First-principles data

With PET-MAD-S 1.6 (machine-learned potential), we obtain for NbP2Ta in Pmm2, #25 (+1.6% uniaxial strain along [010]) a volume of 15.9 Å³/atom. Calculations on Mo4S5Te3 in Pm, #6 (+1% uniaxial strain along [010]) with PET-MAD-S 1.6+D3(BJ) (machine-learned potential) yield a volume of 20.8 Å³/atom. With PBEsol, we obtain for Cd5S3Se2 in R3m, #160 (at 8 GPa) a volume of 23.5 Å³/atom. Calculations on K2NiF4-type Ba2O4Zr with MACE-MPA-0 (machine-learned potential) yield a volume of 17.6 Å³/atom. When it is measured, the volume is 17.16 Å³/atom (diffraction). Calculations on HgO6Tl5V in P-31c, #163 with PBE+U yield a volume of 18.0 Å³/atom. Calculations on GaInN2 in P-4m2, #115 (+2% uniaxial strain along [100]) with PBEsol yield a volume of 13.4 Å³/atom. With PBEsol, we obtain for Nb4CoSi in P4/mcc a volume of 15.7 Å³/atom. Calculations on STe7W4 in Cm, #8 with rev-vdW-DF2 yield a volume of 24.6 Å³/atom. Calculations on O6RuSr2Zr in C2/m, #12 (-1.6% uniaxial strain along [001]) with PBE yield a volume of 13.2 Å³/atom. With AM05, we obtain for rock-salt TiN in Fm-3m a volume of 9.3 Å³/atom. In experiments on TiN (Fm-3m), the volume is 9.49 Å³/atom (diffraction). Calculations on MoTaW6 in P2/m, #10 (+1% biaxial strain in the (001) plane) with PET-OMAD-S (machine-learned potential) yield a volume of 16.0 Å³/atom. Calculations on FMg2ScSe3 in P-6m2, #187 (+1.5% biaxial strain in the (0001) plane) with PBE yield a volume of 19.1 Å³/atom. With PBE, we obtain for C2DyMn2 in Fddd, #70 a volume of 11.5 Å³/atom. Calculations on RuW in P-6m2, #187 with LDA yield a volume of 14.2 Å³/atom. With PBE, we obtain for AsBrMg2 in R3m, #160 (at 8 GPa) a volume of 23.8 Å³/atom. Calculations on Bi2HgO6Ti in P4mm, #99 (at 4 GPa) with PBE+D3(BJ) yield a volume of 14.5 Å³/atom. Calculations on spinel zinc indate with PET-OMAD-S (machine-learned potential) yield a volume of 12.7 Å³/atom. Calculations on AlInPSb in P-4m2, #115 with r2SCAN yield a volume of 27.3 Å³/atom. Calculations on AsBa3O8P in R3m, #160 (+1.5% uniaxial strain along [0001]) with PBE yield a volume of 15.9 Å³/atom. Calculations on Ge5Si in Imm2, #44 (-0.5% biaxial strain in the (001) plane) with GFN1-xTB (tight binding) yield a volume of 23.8 Å³/atom. With PET-OMAD-S (machine-learned potential), we obtain for Bi5Sb3Se12 in Pm, #6 a volume of 27.1 Å³/atom. Calculations on CuAu-ordered AlGaN2 with PBEsol yield a volume of 10.9 Å³/atom. Calculations on titanium(IV) oxide in Fd-3m, #227 (+2.25% biaxial strain in the (001) plane) with PBE yield a volume of 25.0 Å³/atom. Experimentally, unstrained TiO2 (P42/mnm) has a volume of 10.41 Å³/atom (diffraction). With WC, we obtain for wurtzite CuI in P63mc (+0.8% uniaxial strain along [0001]) a volume of 26.8 Å³/atom. Measurements on unstrained CuI (P63mc) find a volume of 28.51 Å³/atom (diffraction). With PBEsol, we obtain for manganese disulphide in Pnnm, #58 a volume of 13.5 Å³/atom. When MnS2 (Pa-3) is measured, the volume is 18.76 Å³/atom (diffraction). With r2SCAN, we obtain for wurtzite beryllium selenide a volume of 17.3 Å³/atom. With PET-MAD-S 1.6 (machine-learned potential), we obtain for copper silver sulfide in Cmcm, #63 (+0.75% biaxial strain in the (100) plane) a volume of 18.2 Å³/atom. Experimentally, unstrained AgCuS (Cmcm) has a volume of 18.00 Å³/atom (diffraction). With r2SCAN, we obtain for InN5Sc3Y in Imm2, #44 a volume of 12.4 Å³/atom. Calculations on Ga3PSb2 in P3m1, #156 with PET-MAD-S 1.6 (machine-learned potential) yield a volume of 25.9 Å³/atom. Calculations on GaAl4Sb5 in Imm2 with PBEsol yield a volume of 29.2 Å³/atom. With MACE-MPA-0 (machine-learned potential), we obtain for rocksalt indium mononitride (+0.8% uniaxial strain along [001]) a volume of 13.0 Å³/atom. As measured, unstrained InN (P63mc) has a volume of 15.39 Å³/atom (diffraction). With vdW-DF2, we obtain for Zr4C3N in R-3m a volume of 13.7 Å³/atom.